Calculated properties

At the DFT-HSE06 level, CuAl2-type Fe$_2$B (at p = 16 GPa) shows an electronic density of states near the Fermi level (within about 0.2 eV) of 0.227 states/eV per atom, a spin polarisation in the vicinity of the Fermi level of -7.74 % and a largest on-site spin moment of 2.744 μ_B. In the lab, Fe2B (tetragonal CuAl2-type, I4/mcm) at ambient pressure shows an ordered moment of 1.9 μB (for Fe). According to DFT-HSE06, ordered InP$_{0.4}$Sb$_{0.6}$ (R3m) has an average volume per atom of 31.2 Å³/atom. According to rev-vdW-DF2, 2H-WSe2 (P63/mmc) (+1% uniaxial strain along [11-20]) has an average volume per atom of 20.7 Å³/atom. When unstrained WSe2 (P63/mmc) is measured, the volume is 20.15 Å³/atom (diffraction). According to r2SCAN+D3(BJ), ordered MoSSe$_{0.5}$Te$_{0.5}$ (Cm) (under biaxial strain of -1% in the (100) plane) has a computed minimum vertical band gap of 1.411 eV. According to mBJ, ordered AlP$_{0.25}$As$_{0.75}$ (R3m) has a computed VBM–CBM gap of 2.13 eV. At the HISS level, Ti$_4$Al (I4/m) (in the Zr$_4$Al lattice) shows an electronic density of states near the Fermi level (within about 0.2 eV) of 0.595 states/eV per atom, a spin polarisation in the vicinity of the Fermi level of -47.64 % and a largest on-site spin moment of 1.082 μ_B. At the DFT-PBEsol level, TaCuZn2 (P4/mmm) shows an electronic density of states near the Fermi level (within about 0.2 eV) of 0.371 states/eV per atom, a mean Fermi velocity ⟨v$_F$⟩ of 6.739 10⁵ m/s, a polycrystalline shear modulus in the Voigt-Reuss-Hill approximation of 68.97 GPa, a Young's modulus (Voigt–Reuss–Hill average) of 180.2 GPa, a c$_{11}$ of 253.5 GPa and a c$_{12}$ of 101.2 GPa. According to DFT-PBEsol, Cs$_2$Au$_2$HfSe$_3$S (P1) (in the Cs$_2$Ag$_2$HfSe$_3$S lattice) (remark: doubtful) has a mean clamped-ion dielectric constant of 6.299 and a directionally averaged long-wavelength refractive index of 2.510. At the mBEEF level, SrPt$_2$Hg$_3$ (P6/mmm) shows a computed VBM–CBM gap of 0.00 eV. At the DFT-r2SCAN level, CdSn (Pm$\bar{3}$m) (in the InSn lattice) (remark: without LO-TO splitting) shows an ω$_{max}$(Γ) of 63 cm⁻¹. At the DFT-HSE06 level, Ta$_4$Nb$_4$MnFe (Cmmm) shows a heat of formation of 0.17 eV per atom. According to SG4, B19 TiPt (remark: without LO-TO splitting) has an ω$_{max}$(Γ) of 262 cm⁻¹. At the DFT-HSE06 level, K$_4$H$_2$ClBr (P2/m) (under biaxial strain of +1.5% in the (001) plane) shows an average volume per atom of 29.6 Å³/atom. According to DFT-PBEsol, MgAg$_3$B (P6$_3$/mmc) has a bulk elastic modulus of 110 GPa. At the DFT-r2SCAN level, Cd$_5$ZnSTe$_5$ (P3m1) shows an average volume per atom of 32.4 Å³/atom. According to optB86b-vdW, MgAgInSe$_3$ (Cm) (remark: doubtful: the gap is so narrow that the bands may be inverted) has an electron effective mass of 0.08 m_e. At the r2SCAN0 level, ordered PbS$_{0.25}$Te$_{0.75}$ (C2/m) (+1.5% axial strain along [010] at fixed cross-section) shows a computed minimum vertical band gap of 1.939 eV. According to DFT-HSE06, La$_3$YAs$_4$ (Cmmm) (in the La$_3$YSb$_4$ lattice) has a computed minimum vertical band gap of 0.310 eV. According to DFT-r2SCAN, Sc$_2$HfO$_5$ (C2/c) (in the Lu$_2$HfO$_5$ lattice) has an average nearest-neighbor distance ⟨d$_{NN}$⟩ of 2.096 Å and a mean bond length between the Sc site and its 6 nearest neighbours of 2.215 Å. According to PBEsol+U, ordered Zn$_{0.5}$Cd$_{0.5}$Te (Pmn2$_1$) (remark: doubtful: the k-mesh, or the interpolation on it, may be too coarse) has a mean clamped-ion dielectric constant of 8.867. At the PBEsol+D3 level, Cd$_5$PbSe$_4$Te$_2$ (P3m1) shows a computed VBM–CBM gap of 0.36 eV. According to DFT-PBEsol, AuF$_3$ (R$\bar{3}$m) has a maximum zone-centre vibrational frequency of the computational cell of 541.7 cm⁻¹. At the PET-MAD-S 1.6 (machine-learned potential) level, AlB2-type TaB$_2$ (-3% axial strain along [11$\bar{2}$0] at fixed cross-section) shows a strain energy of 13.87 meV/atom and an applied uniaxial stress (σ > 0 for tension) of -16.76 GPa. According to optB86b-vdW, Be$_2$Ge$_2$P$_3$Bi (C2) has a computed minimum vertical band gap of 0.610 eV.